First-principles data

1. Al2Ga2N7Sc3 (R3m, #160): PET-OMAD-S (machine-learned potential) volume 9.8 Å³ per atom
2. Li2O7Si3 (Pbcm, #57), ε_[100] = -0.8%, uniaxial: rigid-ion Morse (force field) volume 12.2 Å³ per atom [experimental value: unstrained Li2O7Si3 (Pbcm): volume = 11.95 Å³/atom (298 K, diffraction)]
3. ordered Hg0.25Zn0.75Se0.5Te0.5 (Pmm2, #25): Stillinger-Weber (force field) volume 26.7 Å³ per atom
4. CrPt2Cd (P4/mmm), +1.2% uniaxial strain along [110]: r2SCAN meta-GGA volume 15.7 Å³ per atom